Q: What does r2SCAN+rVV10 give for a neutral germanium self-interstitial in HfGeTe$_{4}$ [Cmc2$_{1}$, #36] (36-atom cell, from the pure elements) (remark: doubtful: it includes the strain energy of another functional's geometry)?
A: The formation energy is 2.62 eV.

Q: What does DFT-PBEsol give for SiGe$_{2}$N$_{4}$ [Imma, #74]?
A: The alloy formation enthalpy from the Fd$\bar{3}$m parent compounds Si$_{3}$N$_{4}$ and Ge$_{3}$N$_{4}$ is -6.073 meV atom⁻¹.

Q: What does DFT-PBE give for a neutral Si vacancy (next to 4 Nb, 3 Sc and 2 Si) in ScNbSi2 [Pmc21] (32-atom cell)?
A: The average outward displacement of the defect's nearest neighbors is -0.028 Å and the maximum host-atom displacement Δr$_{max}$ is 0.229 Å.

Task: estimate the DFT (LDA) result for a neutral P-on-As antisite (site 4 of 5) in Al6PAs5 [P3m1] (36-atom cell, from the pure elements).
Answer: formation energy -0.26 eV

Q: What does DFT-PBEsol give for a molybdenum-for-tungsten substitution in D019 WIr$_{3}$ [P6$_{3}$/mmc, #194] (1 in 6)?
A: The substitution energy is 0.03 eV.

Q: What does HSEsol give for a sheet of BiAlS3 [P3m1] (3 layers) (remark: doubtful: the step to a band edge, which was taken from another method's bands, may not hold here)?
A: The computed electronic band gap is 0.00 eV.

Q: What does DFT-PBEsol give for a neutral germanium-on-silicon antisite (site 1 of 2) in ordered Ge$_{0.25}$Si$_{0.75}$O$_{2}$ [Cmmm, #65] (24-atom cell, from the pure elements) (remark: doubtful: it includes the strain energy of another functional's geometry)?
A: The formation energy is 3.48 eV.

Q: What does DFT-PBEsol give for the (110) face of VCoSi (vanadium cobalt silicide) [F$\bar{4}$3m, #216] (7.7 Å film) (remark: doubtful: it includes the strain energy of another functional's geometry)?
A: The surface energy γ is 3.09 J/m².

Experimentally, bulk CaTe (Fm-3m) has an optical gap of 4.1 eV.
Task: estimate the DFT-HSE06 result for rock-salt calcium monotelluride(001) [Fm$\bar{3}$m, #225] (12.6 Å film).
Answer: computed electronic band gap 2.52 eV

Q: What does DFT-PBE give for ordered GaAs$_{0.8}$Sb$_{0.2}$(010) [Cm, #8] (4.1 Å film)?
A: The electron affinity χ is 3.78 eV.

Q: What does SevenNet-0 (machine-learned potential) give for GaBSb$_{2}$(11$\bar{2}$0) [R3m, #160] (4.0 Å film)?
A: The surface energy γ is 0.29 J/m².

Q: What does DFT-PBEsol give for a neutral tellurium vacancy (3-fold site) in a sheet of dibismuth tritelluride (Bi$_{2}$Te$_{3}$) (35-atom cell)?
A: The computed widest band gap in the vicinity of the Fermi level is 0.493 eV and the computed highest occupied to lowest unoccupied eigenvalue gap is 0.493 eV.

Q: What does HSEsol give for KAgCu$_{6}$O$_{4}$ (potassium silver copper oxide) [R$\bar{3}$m, #166]?
A: The computed electronic band gap is 2.35 eV.

Task: estimate the WC result for the (010) surface of TiGeSi [Fdd2] (10.7 Å film) (remark: doubtful: it includes the strain energy of another functional's geometry).
Answer: surface energy γ 1.88 J/m²

Q: What does PBE+D3(BJ) give for TaReS$_{4}$ (tantalum rhenium sulfide) [Pm, #6]?
A: The average electron effective mass is 0.65 m_0.

Task: estimate the DFT-PBEsol result for beta-gallium sesquioxide(100) [C2/m, #12] (12.1 Å film).
Answer: valence band maximum below the vacuum level 7.07 eV

Task: estimate the MEAM (force field) result for the (110) face of NiAl$_{4}$ intermetallic [I4/m, #87] (8.6 Å film).
Answer: surface energy γ 1.25 J/m²

Task: estimate the PBE+D3(BJ) result for a 2D sheet of 2H-stannic sulfide (4 layers).
Answer: energy of cleavage 0.34 J/m²

Q: What does MEAM (force field) give for zinc-blende carborundum?
A: The maximum zone-centre phonon frequency ω$_{max}$ of the modelled cell is 1140 cm^-1 and the ΔH$_{mix}$ from the Fd$\bar{3}$m end members Si and C is -375.3 meV atom⁻¹.

Experimentally, undoped AlN (wurtzite, P63mc) has a band gap of 6.2 eV (300 K, direct).
Q: What does DFT-PBE give for a neutral Al interstitial in wurtzite AlN [P63mc] (36-atom cell) (remark: doubtful: the moment doesn't fit the electron count, so bands are partly filled on this k-mesh)?
A: The computed widest band gap in the vicinity of the Fermi level is 1.769 eV and the computed highest occupied to lowest unoccupied eigenvalue gap is 0.000 eV.

Task: estimate the DFT-PBEsol result for NiAgCu$_{2}$ intermetallic [P2$_{1}$/m, #11].
Answer: electronic density of states near the Fermi level (within about 0.2 eV) 0.528 states/eV per atom

Task: estimate the DFT-PBEsol result for the (001) face of zirconium dodecaboride (ZrB$_{12}$) [Fm$\bar{3}$m, #225] (3.7 Å film).
Answer: average distance from each atom to its closest neighbor 1.745 Å, slab thickness between the outermost nuclei 2.461 Å and min. internuclear distance 1.646 Å

Task: estimate the DFT-PBE result for a neutral tin vacancy (next to 1 Ge and 3 Sn) in ordered Sn$_{0.5}$Ge$_{0.25}$Si$_{0.25}$ [P3m1, #156] (36-atom cell).
Answer: electronic density of states near the Fermi level (within about 0.4 eV) 0.257 states/eV per atom

In experiments on Co (Fm-3m), the mean surface energy is 2.282 J/m² (high temperature, near melting point).
Q: What does DFT (LDA) give for beta-cobalt metal(111) (4.0 Å film) (remark: doubtful: it includes the strain energy of another functional's geometry)?
A: The surface energy γ is 2.59 J/m².

Q: What does DFT-PBE give for C40 HfSn$_{2}$(0001) (7.7 Å film)?
A: The electronic density of states near the Fermi level (within about 0.2 eV) is 0.945 states/eV per atom.

Q: What does DFT (LDA) give for HgMnO$_{3}$ (mercury manganese oxide) [Pm$\bar{3}$m, #221]?
A: The maximum spin magnetic moment on a single atom is 2.813 μ_B.

Q: What does DFT-PBE give for the (11-20) surface of PbSnSeTe [R3m] (8.9 Å film)?
A: The surface energy γ is 0.20 J/m².

Q: What does DFT-HSE06 give for a 2D sheet of HfSSe (remark: doubtful)?
A: The valence band maximum below the vacuum level is 6.09 eV.

Q: What does PBE0 give for a bromine-for-sulfur substitution in CsCrS$_{2}$ (cesium chromium sulfide) [R$\bar{3}$m, #166] (1 in 14)?
A: The computed widest band gap in the vicinity of the Fermi level is 1.684 eV, the computed highest occupied to lowest unoccupied eigenvalue gap is 0.915 eV, the total spin moment per cell is 22 μ_B and the maximum spin magnetic moment on a single atom is 3.130 μ_B.

Task: estimate the DFT-r2SCAN result for a neutral tellurium vacancy in 1T-palladium ditelluride (27-atom cell, Te-rich).
Answer: formation energy 1.36 eV

Q: What does DFT (LDA) give for AuCd [R-3m]?
A: The electronic density of states near the Fermi level (within about 0.2 eV) is 0.307 states/eV per atom and the mean carrier speed at the Fermi energy is 11.92 10⁵ m/s.

Q: What does CHGNet 0.3.0 (machine-learned potential) give for NbWCN(010) [Cm, #8] (7.3 Å film)?
A: The surface energy γ is 1.74 J/m².